Pt5Cu7 (Cmmm)
functional: r2SCAN+rVV10
DOS within ~0.4 eV of EF: 0.599 states/eV per atom

tetragonal La4YIn5 intermetallic (P4/mmm)
functional: GGA-PBEsol
DOS within ~0.2 eV of EF: 0.597 states/eV per atom
shear modulus (VRH average): 21.04 GPa
isotropic Young's modulus in the Voigt–Reuss–Hill (VRH) scheme: 56.09 GPa
C11: 66.82 GPa
C12: 46.62 GPa
C13: 53.13 GPa

W4MoS6Te4 (Cm), sheet, 2 layers
functional: r2SCAN+D3(BJ)-ATM
reciprocal of the direction-averaged inverse hole effective mass: 2.398 m_0

trigonal gallium aluminum nitride Ga2AlN3 (P31m)
functional: HSE
calculated maximum bandgap in the neighbourhood of the Fermi energy: 3.927 eV
calculated energy separation between the highest filled and lowest empty states: 3.927 eV
experimental value: Ga2AlN3 (alloy, P63mc): band gap 4.09 eV (film, photoluminescence peak)

trigonal ZrSiC2 (P3m1), substitutional indium impurity at the zirconium site, 1-in-9 replacement
functional: r²SCAN
a-axis lattice constant: 3.334 Å
lattice constant c: 5.530 Å
average distance from the dopant site to its 4 nearest neighbors: 2.196 Å
volumetric strain based on volume per atom: -0.380 %

tetragonal barium metatantalate (P4/mmm), neutral vacant oxygen site (4-fold site), supercell size: 36 atoms
functional: DD-r2SCANH
remark: doubtful: the moment doesn't fit the electron count, so bands are partly filled on this k-mesh
calculated maximum bandgap in the neighbourhood of the Fermi energy: 2.033 eV
calculated energy separation between the highest filled and lowest empty states: 0.000 eV
net spin magnetisation per cell: 1 Bohr magnetons
maximum local spin moment: 0.151 Bohr magnetons
experimental value: undoped BaTa2O6 (orthorhombic): band gap 4.1 eV

chalcopyrite lithium aluminum telluride(110), 11.2 Å thin film
functional: HSE
calculated lowest direct bandgap: 2.964 eV

Zr5Ge3 (Fmmm), Ga substituting for Ge (9-fold site), 1 in 12
functional: r²SCAN
a-axis lattice constant: 10.06 Å
b lattice parameter: 10.06 Å
lattice constant c: 12.51 Å
average distance from the dopant site to its 9 nearest neighbors: 2.801 Å
volumetric strain based on volume per atom: 0.115 %

Ba3LaS4 (P2/c), neutral Ba vacancy (site 3 of 3), 32-atom cell
functional: r²SCAN
DOS within ~0.4 eV of EF: 0.242 states/eV per atom

BaHfAu2Ga2 (P-6m2), (11-20) surface, 8.9 Å film
functional: r²SCAN
average nearest-neighbour interatomic distance: 2.764 Å
slab thickness between the outermost nuclei: 7.376 Å
min. internuclear distance: 2.519 Å

tetragonal HfPd2Au intermetallic (P4/mmm), (110) slab, 9.7 Å thin film
functional: GGA-PBEsol
DOS within ~0.2 eV of EF: 0.434 states/eV per atom

monoclinic rubidium lithium lead oxide Rb2Li2PbO4(010) (C2/m), 3.4 Å thin film
functional: r²SCAN
EA: 1.8 eV

Ti2ZnN (P63/mmc), C substituting for N, 1 in 8
functional: r²SCAN
a-axis lattice constant: 3.009 Å
lattice constant c: 13.36 Å
average distance from the dopant site to its 6 nearest neighbors: 2.083 Å
volumetric strain based on volume per atom: 0.634 %

orthorhombic lanthanum cobalt germanide LaCoGe2 (Cmcm)
functional: SOGGA
remark: doubtful: it includes the strain energy of another functional's geometry
formation energy per atom: -0.8 eV/atom

orthorhombic scandium digermanide (Cmcm)
functional: optB86b-vdW
remark: doubtful: it includes the strain energy of another functional's geometry
formation energy per atom: -0.6 eV/atom

hexagonal Co3PdNi2 intermetallic (P-6m2)
functional: PET-OMat-S (machine-learned potential)
incompressibility: 179 GPa